Computed values

P2Te3 (Pnma) by DFT-PBE -> a-axis length 10.76 Å, cell length b 3.893 Å, c 13.50 Å, mass per unit volume 5.224 g/cc, average nearest-neighbor distance ⟨dNN⟩ 2.559 Å, min. internuclear distance 2.541 Å
TiCa2SiO6 (P4/mmm) by DFT-PBEsol -> calculated band gap Eg 1.75 eV
RuIr2 (P-3m1), (0001) surface, 13.4 Å film by DFT-PBE -> work function φ 5.28 eV
TaSe2 (tantalum diselenide) (P63/mmc), sheet, 1 monolayer by DFT (LDA) -> work function φ 5.64 eV [observed: TaSe2 (P63/mmc): work function = 5.5 eV (film, 4 layers, in-situ ultraviolet photoemission)]
CuInO2 (copper indium oxide) (P3m1), (11-20) face, 5.2 Å thick by DFT-PBE -> electron affinity χ 4.62 eV
FeTiS2 (10-10) (P-3m1), 8.7 Å thick by PET-OMat-S (machine-learned potential) -> γ_surf 0.52 J m⁻²
SnNiCuAg (F-43m), point defect Sb_{Sn}, 1/8 substitution by DFT-PBEsol -> substitution energy E_sub 0.29 eV
bcc iron by DFT-PBEsol -> volume 10.8 Å^3/atom [observed: volume = 11.70 Å³/atom (8 K, diffraction)]